| crystal | symmetry | case | method | remark | room-temperature resistivity [μΩ·cm] | experiment |
|---|---|---|---|---|---|---|
| ZrAu2 | I4/mmm | - | PBEsol | - | 58 | - |
| AlB2-type ScB2 | P6/mmm | - | PBEsol | - | 8 | resistivity = 15 μΩ cm (295 K) |
| AlNbC2 | P-6m2 | - | PBEsol | doubtful | 50 | - |
| CrB-type NbB | Cmcm | - | PBEsol | - | 9 | resistivity = 64.5 μΩ cm (rhombic) |
| TaNb2 | Fd-3m | on the lattice of TaV2 | r2SCAN | - | 13 | - |
| HfZr2C3 | P-3m1 | - | PBEsol | - | 16 | - |
| Au | Fm-3m | - | PBEsol | - | 2 | resistivity = 2.3 μΩ cm (bonding wire) |
| VNbCN | P3m1 | - | r2SCAN | - | 29 | - |
| B1 HfN | - | (001) plane strained biaxially by +1% | PBEsol | - | 12 | unstrained HfN (Fm-3m): resistivity = 33 μΩ cm (295 K, handbook value) |
| B2 ScAg | Pm-3m | external pressure of 5 GPa | r2SCAN | - | 18 | - |
| PtAlCu2 | I-4m2 | - | PBEsol | - | 7 | - |
| hcp Mg | P63/mmc | at 6 GPa | PBEsol | - | 3 | Mg (P63/mmc) at ambient pressure: resistivity = 4.47 μΩ cm (273 K) |